Simulation summary

β-Li3Sb, -2.4% biaxial strain in the (111) plane / GLLB-SC / CBM effective mass: 0.36 mₑ
SnSSe (C2/m), +0.5% uniaxial strain along [010] / r2SCAN+rVV10 (remark: doubtful) / CBM effective mass: 0.34 mₑ
Ti2N2O (Cmc21), +2% uniaxial strain along [100] / PBEsol (remark: doubtful: the k-points may have missed a band edge, or a crossing of bands) / CBM effective mass: 1.00 mₑ
MgGeO2 (Cmc21) / revPBE / CBM effective mass: 0.41 mₑ
RbLiF2 (C2/c), -1% uniaxial strain along [100] / PBE / CBM effective mass: 0.54 mₑ
InS, 2D sheet, +1% biaxial strain in its plane / LDA / CBM effective mass: 0.37 mₑ
CdI2-type MgCl2 / LDA / CBM effective mass: 0.35 mₑ
4H-SiC, -1.5% biaxial strain in the (0001) plane / PBE+D3 / CBM effective mass: 0.35 mₑ; vs experiment: unstrained SiC (4H, P63mc): electron mass = 0.36 m_e (300 K)
KBiTi2O6 (Pmm2), on the lattice of KBiHf2O6 / r2SCAN / CBM effective mass: 2.03 mₑ
Cs2KInI6 (Fm-3m), -1.2% biaxial strain in the (001) plane / PBE / CBM effective mass: 0.31 mₑ
La4Y2O9 (C2/m) / PBEsol / CBM effective mass: 1.22 mₑ
YLuAl2O6 (P-3m1), +2.4% uniaxial strain along [0001] / PBEsol / CBM effective mass: 0.38 mₑ
InScZnO4 (R3m) / PBE / CBM effective mass: 0.27 mₑ
ZrSiC2 (P3m1), +0.8% biaxial strain in the (0001) plane / PBEsol / CBM effective mass: 0.69 mₑ
InAlSb2 (P-4m2) / revTPSS / CBM effective mass: 0.05 mₑ
K2GeAs2 (Ibam), +3% biaxial strain in the (001) plane / PBE (remark: doubtful) / CBM effective mass: 1.08 mₑ
ordered Si2.5Ge0.5N4 (Pm), -2.4% biaxial strain in the (100) plane / AM05 / CBM effective mass: 0.82 mₑ
CuNbO3 (R-3c) / PBE / CBM effective mass: 0.53 mₑ
KLaSn2O6 (P4/mmm), +3% uniaxial strain along [001] / PBE+D3(BJ) / CBM effective mass: 0.19 mₑ
Mg2SnGeO6 (R3) / r2SCAN / CBM effective mass: 0.29 mₑ
β-Sn3N4 / r2SCAN / CBM effective mass: 0.11 mₑ
Zn3InGaO6 (R3m), +3% uniaxial strain along [0001], other dimensions held / PBE (remark: doubtful: the differences between the cells may be largely numerical noise or rounding) / CBM effective mass: 0.16 mₑ; vs experiment: unstrained Zn3InGaO6 (R-3m): electron mass = 0.2 m_e (Seebeck coefficient against carrier density)
Sb2SSeI2, sheet / r2SCAN+D3(BJ) / CBM effective mass: 0.54 mₑ
ReSSe (P-1), +2% biaxial strain in the (001) plane / PBE+D3(BJ) (remark: doubtful) / CBM effective mass: 0.71 mₑ
SnPbSSe (Pm) / TPSS / CBM effective mass: 0.18 mₑ
KF (Fm-3m), at 2.5 GPa / PBEsol / CBM effective mass: 0.53 mₑ
TiGeSi2O8 (Imm2), on the lattice of SnGeSi2O8 / PBEsol / CBM effective mass: 1.34 mₑ
tetragonal KSbF6 (P42/mcm), at 10 GPa / revTPSS / CBM effective mass: 0.87 mₑ
MgZn5Se3Te3 (P3m1), +3.38% shear strain between [11-20] and [0001] / vdW-DF-cx (remark: doubtful: the differences between the cells may be largely numerical noise or rounding) / CBM effective mass: 0.12 mₑ
Pb3Zr2HfO9 (Pm) / PBEsol (remark: doubtful) / CBM effective mass: 0.33 mₑ
ordered Mg0.4Zn0.6Se (R3m) / PBE / CBM effective mass: 0.12 mₑ
ordered Sn0.75Si0.25O2 (Immm) / PBEsol / CBM effective mass: 0.22 mₑ